Calculated properties

Task: estimate the PBE result for SnGe3Si2N8 (Pm, #6) (+4.5% shear strain between [001] and [010]) (remark: doubtful).
Answer: reciprocal of the direction-averaged inverse hole effective mass 2.029 m₀

Q: What does PBEsol give for SnSi5C2Ge4 (Cm) (+0.8% uniaxial strain along [100])?
A: The computed E_gap is 0.00 eV.

Q: What does PBEsol give for GeSiSb2O (Cc, #9)?
A: The volume is 23.7 Å3/atom.

Q: What does PBE give for monoclinic Nb6C5 (C2/m, #12) (+1.2% uniaxial strain along [100])?
A: The electronic DOS in a window of about ±0.4 eV centered on the Fermi energy is 0.356 states/eV per atom, the E_strain is 1.817 meV atom⁻¹ and the axial stress under uniaxial loading (tensile positive) is 4.336 GPa.

Task: estimate the LDA (VWN) result for rock salt vanadium(IV) carbide (Fm-3m, #225).
Answer: electronic DOS in a window of about ±0.2 eV centered on the Fermi energy 0.570 states/eV per atom and average vF 4.617 10⁵ m/s

Q: What does PBE give for TaNbC (P3m1, #156) (+3% uniaxial strain along [0001])?
A: The electronic DOS in a window of about ±0.4 eV centered on the Fermi energy is 0.362 states/eV per atom, the E_strain is 14.86 meV atom⁻¹ and the axial stress under uniaxial loading (tensile positive) is 11.30 GPa.

Q: What does HSE06 give for CaTiO3 (calcium titanium trioxide) (P4mm, #99)?
A: The computed Eg^dir is 4.527 eV.
When CaTiO3 (orthorhombic perovskite, Pnma) is measured, the smallest direct gap is 3.5 eV (Gamma-Gamma, approximate).

Task: estimate the PBEsol result for LuNi4Sn (F-43m, #216) (-0.5% biaxial strain in the (001) plane).
Answer: mass per unit volume 10.76 g cm⁻³, ⟨dNN⟩ 2.560 Å, shortest bond length from Ni to its first coordination sphere 2.418 Å, longest Ni bond length in the first coordination shell 2.441 Å and relative change in the (001) interplanar spacing 0.592 %

Task: estimate the PBE+D3(BJ) result for hexagonal gallium monosulfide (+4.5% biaxial strain in the (0001) plane, other dimensions held) (remark: without LO-TO splitting).
Answer: top zone-centre optical mode 329 cm^-1
In experiments on unstrained GaS (layered hexagonal, P63/mmc), the highest zone-centre phonon is 359 cm⁻¹ (Raman spectroscopy).

Task: estimate the PBE result for Li4AsH (I41/a).
Answer: mass per unit volume 1.898 g cm⁻³, ⟨dNN⟩ 1.984 Å, length of lattice vector a 5.373 Å, unit-cell edge length c 12.57 Å and mean distance between the arsenic site and the 8 closest atoms 2.568 Å

Task: estimate the r2SCAN result for Mg2ZnO3 (P-3m1, #164).
Answer: computed Eg^dir 3.732 eV

Task: estimate the MACE-MPA-0 (machine-learned potential) result for Al3P2As (I-4m2).
Answer: E_form -0.58 eV per atom

Q: What does LDA give for CrTiCAs (R3m, #160)?
A: The computed E_gap is 0.00 eV.

Q: What does PBE give for InAlN2 (P3m1, #156)?
A: The mass per unit volume is 5.316 g cm⁻³, the ⟨dNN⟩ is 1.977 Å, the length of lattice vector a is 3.340 Å, the unit-cell edge length c is 21.96 Å and the mean distance between the indium site and the 4 closest atoms is 2.135 Å.

Task: estimate the GW (G0W0 from PBE) result for ScInN2 (R-3m).
Answer: computed Eg^dir 3.324 eV

Task: estimate the optB86b-vdW result for Bi5SbSe6 (P3m1, #156) (remark: doubtful: it includes the strain energy of another functional's geometry).
Answer: E_form -0.30 eV per atom